In2Ir2O7 (Fd-3m): theory against experiment

### Lattice constant a
| source | value | notes |
|---|---|---|
| PBEsol | 10.01 Å | calculated |
| measured | 9.988 Å | 295 K, powder X-ray diffraction |